DFT results

At the DFT (PBEsol) level, tetragonal Ba<sub>2</sub>ScTaO<sub>6</sub> (barium scandium tantalum oxide) [P4/mmm, No. 123] (+1% strain applied along the [100] axis) shows an energy difference ΔE with respect to the unstrained lattice of 1.146 meV per atom and a uniaxial stress (tension positive) of 2.827 GPa.

At the vdW-DF-cx level, spinel Al<sub>2</sub>ZnS<sub>4</sub> (remark: without LO-TO splitting) shows a maximum zone-center phonon frequency (no LO-TO splitting) of 449 1/cm.

According to DFT (PBEsol), cubic BaTiO3 [Pm-3m] (+2.25% shear strain between [001] and [110]) has a conduction-band effective mass of 0.56 m₀. Experimentally, unstrained BaTiO3 (phase not stated) has an electron mass of 10 m_e (smallest effective mass, slightly oxygen-deficient).

At the DFT (PBE) level, MnCoNi2 [Pmmm] (remark: not the ground state) shows an atomic volume of 11.5 Å3/atom.

At the DFT-LDA level, tetragonal Ba<sub>2</sub>IrO<sub>4</sub> (barium iridium oxide) [I4/mmm, No. 139] shows an atomic volume of 14.5 Å3/atom.

At the DFT-LDA level, rock-salt ZrN shows a bulk modulus B of 286 GPa. Experiment gives it a bulk modulus of 216 GPa (single crystal, from measured single-crystal elastic constants).

According to PBE+D3(BJ), trigonal PtHfS<sub>2</sub>Se<sub>2</sub> [P3m1, No. 156] (-1% strain applied along the [1-100] axis) has an energy difference ΔE with respect to the unstrained lattice of 0.899 meV per atom and a uniaxial stress (tension positive) of -1.288 GPa.

According to DFT-LDA, Cu5NiSn2 [Amm2] has a density of states within about 0.2 eV of the Fermi energy of 0.398 states/eV per atom.

According to PBE+U, CaVF7 [P21/m] has a magnetic moment per atom of 0.00 μ_B/atom.

At the WC level, CeS [Fm-3m] (on the lattice of LaS) (remark: doubtful) shows a magnetic moment per atom of 0.40 μ_B/atom.

At the PET-MAD-S 1.6 (machine-learned potential) level, trigonal AlGa<sub>2</sub>N<sub>2</sub>Sb [P3m1, No. 156] (remark: doubtful: the cell is unstable against strain in DFT) shows a bulk modulus B of 80 GPa.

At the MACE-MPA-0 (machine-learned potential) level, monoclinic CrWTaAsP<sub>2</sub> [Cm, No. 8] shows an atomic volume of 14.8 Å3/atom.

At the DFT (PBE) level, cubic Mg<sub>4</sub>OsN<sub>4</sub> (magnesium osmium nitride) [P-43m, No. 215] (remark: doubtful) shows a magnetic moment per atom of 0.19 μ_B/atom.

According to MACE-MPA-0 (machine-learned potential), tetragonal PbCaGe<sub>2</sub>O<sub>6</sub> [P4/mmm, No. 123] (remark: without LO-TO splitting) has a maximum zone-center phonon frequency (no LO-TO splitting) of 688 1/cm.

At the rev-vdW-DF2 level, Sc2Ge2Te5 [P-3m1] (+1.5% biaxial strain in the (0001) plane) shows a relative change in the (0001) interplanar spacing of -1.086 %.

According to DFT (PBE), monoclinic MgCdZn<sub>2</sub>Te<sub>4</sub> (magnesium cadmium zinc telluride) [Cm, No. 8] ((001) plane strained biaxially by +0.75%) has an atomic volume of 32.6 Å3/atom.

According to DFT (PBE), orthorhombic HgZnSeTe [Pmm2, No. 25] (remark: without LO-TO splitting) has a maximum zone-center phonon frequency (no LO-TO splitting) of 172 1/cm.

At the MACE-MPA-0 (machine-learned potential) level, hexagonal Li<sub>2</sub>ZrMoO<sub>4</sub> (lithium zirconium molybdenum oxide) [P-6m2, No. 187] ((0001) plane strained biaxially by -1.5%) shows an atomic volume of 10.5 Å3/atom.

According to revTPSS, AlBP2 [P-3m1] has a density of states within about 0.2 eV of the Fermi energy of 0.296 states/eV per atom.

According to DFT (r2SCAN), hexagonal SbVS<sub>4</sub> [P-6m2, No. 187] (FM ordering) has a magnetic moment per atom of 0.17 μ_B/atom.

According to DFT (PBE), tetragonal CrN (chromium nitride) [I4/mmm, No. 139] ((001) plane strained biaxially by -1.2%) has an atomic volume of 8.7 Å3/atom. Measurements on unstrained CrN (Fm-3m) find a volume of 8.92 Å³/atom (diffraction).

At the DFT (PBEsol) level, beta-tin Si [I4<sub>1</sub>/amd, No. 141] shows an atomic volume of 15.0 Å3/atom. In experiments on Si (Fd-3m), the volume is 20.02 Å³/atom (298 K, diffraction).

At the SevenNet-0 (machine-learned potential) level, cubic intermetallic NbMoCo<sub>4</sub> [F-43m, No. 216] ((001) plane strained biaxially by -2.4%) shows an energy difference ΔE with respect to the unstrained lattice of 10.61 meV per atom and a mean in-plane stress σ<sub>∥</sub> (positive = tensile) of -5.803 GPa.

According to DFT (PBE), LuTiSeO6 [P312] (at 8 GPa) has an atomic volume of 11.2 Å3/atom.

At the PBE+D3(BJ) level, orthorhombic Mo<sub>2</sub>S<sub>3</sub>Se [Pmn2<sub>1</sub>, No. 31] ((010) plane strained biaxially by +3%) shows a calculated band gap E<sub>g</sub> of 0.30 eV. As measured, Mo2S3Se (alloy, P63/mmc) has an optical gap of 1.79 eV (1 layer, photoluminescence).

According to DFT (r2SCAN), ZrVCSi [R3m] has a magnetic moment per atom of 0.19 μ_B/atom.

According to DFT (r2SCAN), cubic PbCsBr<sub>3</sub> has a conduction-band effective mass of 0.23 m₀.

According to DFT (r2SCAN), a sheet of TaNbMo2Se8 (+0.75% uniaxial strain in its plane, at right angles to a shortest lattice vector) has a workfunction of 5.64 eV.

According to DFT (PBEsol), orthorhombic ZrTiO<sub>4</sub> (zirconium titanium oxide) [Cmmm, No. 65] ((100) plane strained biaxially by +0.8%) has an atomic volume of 11.7 Å3/atom.

At the DFT (PBE) level, trigonal Pd<sub>2</sub>Ir<sub>2</sub>GeSi [P3m1, No. 156] shows a mass density of 12.72 g/cm³, an average nearest-neighbor distance ⟨d<sub>NN</sub>⟩ of 2.486 Å, a unit-cell parameter a of 4.121 Å, a c lattice constant of 6.193 Å and an average first-shell bond length around the Pd site of 2.816 Å.

At the rev-vdW-DF2 level, rhombohedral Ge<sub>3</sub>Bi<sub>2</sub>Te<sub>6</sub> [R3m, No. 160] (+1% (0001) biaxial strain, out-of-plane dimension fixed) shows a density of states within about 0.4 eV of the Fermi energy of 0.240 states/eV per atom.

At the DFT (r2SCAN) level, monoclinic SnSi<sub>5</sub>C<sub>6</sub> [Cm, No. 8] (+2.4% (001) biaxial strain, out-of-plane dimension fixed) shows a harmonic average of the effective mass of holes over crystal directions of 0.526 m₀.